When cubic Nb₃Sn (under uniaxial strain of +2.4% in the [001] direction) is calculated with r2SCAN, the average volume per atom is 19 A^3/atom. In the lab, unstrained Nb3Sn (Pm-3n) shows a volume of 18.49 Å³/atom (diffraction).
When Nb1 O4 Sc1 in I4₁/amd, No. 141 is calculated with DD-r²SCANH, the calculated band gap E_g is 5.8 eV. Experiment gives Nb1 O4 Sc1 (monoclinic wolframite-type, P2/c) a band gap of 4.8 eV (powder, UV-vis diffuse reflectance).
When MgSnO2 in I4mm is calculated with DD-RSH-CAM, the calculated direct band gap is 3.902 eV.
When Pt1 Rh1 Sc1 Sn1 in I-4m2, No. 119 (biaxially strained by +1.5% in the (110) plane) is calculated with r2SCAN, the density of states within about 0.2 eV of the Fermi energy is 0.364 states/eV per atom, the Fermi-surface average of v_F is 3.126 10⁵ m/s, the strain energy per atom is 7.714 meV atom⁻¹ and the mean in-plane stress σ_∥ (positive = tensile) is 4.941 GPa.
We ran r2SCAN on MgP2O6 in P-31m and found that its average volume per atom is 9 A^3/atom.
When half-Heusler NiMnSb in F-43m, No. 216 is calculated with PBEsol, the length of lattice vector a is 5.819 Å, the ρ is 7.933 g/cm3, the average distance from each atom to its closest neighbor is 2.520 Å, the shortest Ni–neighbor distance in the first coordination shell is 2.520 Å and the maximum distance from Ni to its first-shell neighbors is 2.520 Å. In experiments on it, a = 5.903 Å (bulk) and the density is 7530 kg/m³ (C1_b half-Heusler).
When Cu3 In2 in C2/m, No. 12 is calculated with PET-OMAD-S (machine-learned potential), the lowest ω_opt(Γ) (< 0 if imaginary) is 42.72 cm⁻¹.
We ran rev-vdW-DF2 on S1 Se1 Zr1 in P6₃mc, No. 186 and found that its bulk modulus B is 35 GPa.
We ran rVV10 on TiAsS4 in P2/m and found that its density of states within about 0.2 eV of the Fermi energy is 0.410 states/eV per atom.
When Bi2 Ca5 O2 in P4/mmm, No. 123 (biaxially strained by +2.4% in the (001) plane) is calculated with PET-MAD-S 1.6 (machine-learned potential), the strain energy per atom is 10.61 meV atom⁻¹ and the mean in-plane stress σ_∥ (positive = tensile) is 2.798 GPa.
We ran SevenNet-0 (machine-learned potential) on MoCo in Pm-3m (remark: not the ground state) and found that its C11 is 61.73 GPa, its C12 is 241.1 GPa and its C44 is -35.91 GPa.
We ran HISS on ZnSnSb2 in I-42d and found that its calculated direct band gap is 0.906 eV. In the lab, ZnSnSb2 (I-42d) shows a band gap of 0.4 eV (chalcopyrite, 298 K).
When L12 ZrIr₃ is calculated with PBEsol, the C44 is 220.5 GPa, the VRH Poisson's ratio is 0.266, the polycrystalline longitudinal sound velocity is 5.358 km/s, the isotropic aggregate V_S is 3.026 km/s and the θ_D from the mean sound velocity is 404.3 K.
When NbIr2Al5 in I4/mmm (on the lattice of NbNi2Al5) is calculated with SCAN+rVV10, the density of states within about 0.2 eV of the Fermi energy is 0.081 states/eV per atom.
We ran G0W0+BSE on Xe in Fm-3m, No. 225 and found that its binding energy of the first direct exciton is 1.589 eV, its lowest bright exciton energy is 7.856 eV and its 589 nm refractive index with excitonic contributions included is 1.488. In the lab, Xe (solid, Fm-3m) shows an exciton binding energy of 1 eV (Γ(3/2) exciton series, VUV absorption exciton series) and a refractive index of 1.49 (40 K).
We ran PBEsol on Co2 In3 in P-3m1, No. 164 and found that its net magnetic moment μ is 0.1 Bohr magnetons per atom.